DFT results

Crystal, Space group, System, measured, Functional, Remark, Result
tetragonal LiSb, "P4/mmm, no. 123", "neutral Sb self-interstitial, simulation box of 32 atoms", -, DFT-PBEsol, -, density of states within about 0.4 eV of the Fermi level 0.336 states/eV per atom
Ga5As2Sb3, R3m, "(11-20) surface, 6.3 Å film", -, DFT-PBEsol, -, mean distance to the nearest neighbour 2.551 Å; distance between the film's outermost nuclei 4.905 Å; shortest distance between two atoms 2.441 Å
Ce4IrRuFe2Si4, I-42m, -, -, DFT-PBEsol, -, formation energy -0.70 eV/atom
monoclinic TaHfSe4, "P2/m, no. 10", -, -, PBE+D3(BJ), -, volume 22.4 Å³/atom
monoclinic InAuNI, "C2, no. 5", -, -, DFT-HSE06, -, theoretical band gap 0.87 eV
α′-InAg3, "Pm-3m, no. 221", -, volume = 17.79 Å³/atom (diffraction), PET-OMat-S (machine-learned potential), -, volume 19.0 Å³/atom
monoclinic GeSiO4 (010) surface, "P2_1/c, no. 14", d_slab = 6.5 Å, -, rigid-ion Morse (force field), -, surface energy 1.86 J/m2
Al6Te2SSe3, -, "As-on-Se substitution (site 2 of 2) in a sheet, substituted fraction x = 1/9", -, DFT-PBEsol, doubtful, ionization potential 5.30 eV
thortveitite-type Mg2As2O7, "C2/m, no. 12", -, volume = 11.77 Å³/atom (diffraction), DFT-PBEsol, -, volume 11.9 Å³/atom
monoclinic HfO2, P21/c, "(010) surface, 7.7 Å film", -, DFT (LDA), -, ionization potential 3.87 eV
In9Ga3Se6Te5S, P31m, -, -, PET-OMat-S (machine-learned potential), doubtful: it includes the strain energy of another functional's geometry, formation energy -0.42 eV/atom
monoclinic W2Se3S, "Cm, no. 8", "freestanding sheet, number of layers: 2", -, DFT-r2SCAN, doubtful, ionization potential 5.45 eV
orthorhombic AgLi2Sb (100) surface, "Cmcm, no. 63", d_slab = 8.1 Å, -, PBE+D3(BJ), -, theoretical smallest direct gap 0.516 eV
InGaO3, R-3, "(0001) surface, 14.1 Å film", -, PBE+D3, -, ionization potential 6.27 eV
tetragonal rutile VO2 (001) surface, -, d_slab = 4.3 Å, -, CHGNet 0.3.0 (machine-learned potential), -, surface energy 1.22 J/m2
6R-CaSi2, R-3m, "Al substituting for Si (site 1 of 2), 1 in 16", -, DFT-PBEsol, doubtful, substitution energy 0.45 eV